ZrTiO4 (Cmmm), +1.5% shear strain between [100] and [001] by HSE => calculated minimum direct band gap 3.796 eV; vs observed: unstrained ZrTiO4 (alloy, Pbcn): band gap 3.65 eV (diffuse reflectance at room temperature)
HfSi5N8 (I-4) by HSE => calculated minimum direct band gap 4.726 eV
GaAl$_2$N$_3$ (Cm, #8) by DFT-LDA => calculated minimum direct band gap 3.379 eV; vs observed: GaAl2N3 (alloy, P63mc): band gap 4.87 eV (film, optical transmittance and reflectance)
YCd4AsO4 (P4/mmm) by HSE => calculated minimum direct band gap 0.624 eV